Calculated properties

Ni₂NaRbF₆ (R32) / r²SCAN+rVV10 / largest atomic moment: 1.68 μB / magnetisation: 0.00 T / lead of parallel spins over the best other order: -98 meV per magnetic atom
CdNi2O4 (I41/amd) / r²SCAN+U / largest atomic moment: 1.03 μB / magnetisation: 0.30 T / lead of parallel spins over the best other order: 2 meV per magnetic atom
Ni₆MnCa₂ (Imm2) / r²SCAN / largest atomic moment: 4.19 μB / magnetisation: 0.62 T / size of the spin polarisation at Fermi level: 67 % / lead of parallel spins over the best other order: 27.2 meV per magnetic atom
FeCuRb₂Cl₆ (I4/mmm) / r²SCAN+U+rVV10 / largest atomic moment: 3.49 μB / magnetisation: 0.15 T
CoVTi₂ (Fm3̄m) / r²SCAN / largest atomic moment: 1.97 μB / magnetisation: 0.37 T / size of the spin polarisation at Fermi level: 76 % / lead of parallel spins over the best other order: -33 meV per magnetic atom
Ba2V3O9 (P21) / r²SCAN / largest atomic moment: 0.69 μB / magnetisation: 0.00 T / lead of parallel spins over the best other order: -3 meV per magnetic atom
AuTm₄N₃ (Cmcm) / r²SCAN (remark: 4f moments left out; the magnetic order is undecided) / largest atomic moment: 0.02 μB / magnetisation: 0.03 T / size of the spin polarisation at Fermi level: 44 %
MgAg₂F₆ (P2₁/c) / r²SCAN / largest atomic moment: 0.56 μB / magnetisation: 0.00 T / lead of parallel spins over the best other order: -18.1 meV per magnetic atom
CrFeCuO₄ (Imma) / r²SCAN+U (remark: the magnetic order is undecided) / largest atomic moment: 3.96 μB / size of the spin polarisation at Fermi level: 100 % / lead of parallel spins over the best other order: -5 meV per magnetic atom
WBaF₆ (C2/m) / r²SCAN+U (remark: the magnetic order is undecided) / largest atomic moment: 0.92 μB / magnetisation: 0.19 T / lead of parallel spins over the best other order: 0.0 meV per magnetic atom
FeSc₂Si₂ (P4/mbm) / r²SCAN / largest atomic moment: 2.36 μB / magnetisation: 0.00 T / size of the spin polarisation at Fermi level: 0.0 % / lead of parallel spins over the best other order: -35.7 meV per magnetic atom
BaGdLuO4 (Cmcm) / r²SCAN / largest atomic moment: 6.83 μB / magnetisation: 0.00 T / lead of parallel spins over the best other order: -2 meV per magnetic atom
Fe₃Y (Pm3̄m) / r²SCAN / largest atomic moment: 2.64 μB / magnetisation: 1.27 T / size of the spin polarisation at Fermi level: 86 % / lead of parallel spins over the best other order: 58 meV per magnetic atom; vs lab value: Fe3Y (R-3m): ordered moment 1.77 μB (polycrystal, for Fe, 2 K, mean over Fe sites), saturation moment per atom 1.25 μB
Fe₄YGe₂ (P4₂/mnm) / r²SCAN / largest atomic moment: 2.70 μB / magnetisation: 1.09 T / size of the spin polarisation at Fermi level: 31 % / lead of parallel spins over the best other order: 52.9 meV per magnetic atom; vs lab value: Fe4YGe2 (Pnnm): ordered moment 0.63 μB (polycrystal, for Fe, 1.5 K, neutron powder diffraction)
Fe2SbTe3 (Pm) / r²SCAN / largest atomic moment: 1.44 μB / magnetisation: 0.00 T / size of the spin polarisation at Fermi level: 0.0 % / lead of parallel spins over the best other order: -4 meV per magnetic atom
GaY₂As (Pmmn) / r²SCAN / largest atomic moment: 0.15 μB / magnetisation: 0.03 T / size of the spin polarisation at Fermi level: 29 % / lead of parallel spins over the best other order: 21 meV per magnetic atom